crystal & symmetry & case & method & bulk elastic modulus [GPa] & measured \\
\hline
ClO3Rb & R3m & - & r²SCAN & 22 & - \\
rock-salt ILi & - & - & GGA-PBE & 20 & bulk modulus = 17.27 GPa (rocksalt, 298 K, isothermal, from compiled elastic constants) \\
Cu2TaTi & P-6m2 & - & GGA-PBEsol & 150 & - \\
ordered HgTe0.75Se0.25 & P-43m & - & Stillinger-Weber (force field) & 44 & - \\
F6InK2Na & Fm-3m & - & PET-OMAD-S (machine-learned potential) & 41 & - \\
BNi2 & I4/mcm & - & PET-OMAD-S (machine-learned potential) & 265 & bulk modulus = 236.8 GPa (powder, high-pressure X-ray diffraction) \\
zinc-blende CdS & F-43m & -1.5% biaxial strain in the (111) plane & GGA-PBEsol & 66 & unstrained CdS (greenockite, P63mc): bulk modulus = 62.7 GPa (single crystal, 298 K, adiabatic) \\
TaWMo2 & Fm-3m & - & PET-OMAD-S (machine-learned potential) & 253 & - \\
InBN2 & P-4m2 & -0.5% biaxial strain in the (001) plane & GGA-PBEsol & 226 & - \\
PtRuSi2Ti & I-4m2 & - & PET-OMat-S (machine-learned potential) & 182 & - \\
Al3PtRhRu & P4mm & - & GGA-PBEsol & 213 & - \\
HfNbC2 & P4/mmm & - & r²SCAN & 278 & - \\
TiWAl6 & P4/mmm & - & GGA-PBEsol & 132 & - \\
BiSc & Fm-3m & lattice fixed to that of ScSb & GGA-PBE & 80 & - \\
ordered Mg0.5Zn0.5Se & R-3m & - & GGA-PBEsol & 73 & - \\
HfZrTiN3 & I4mm & - & GGA-PBEsol & 273 & - \\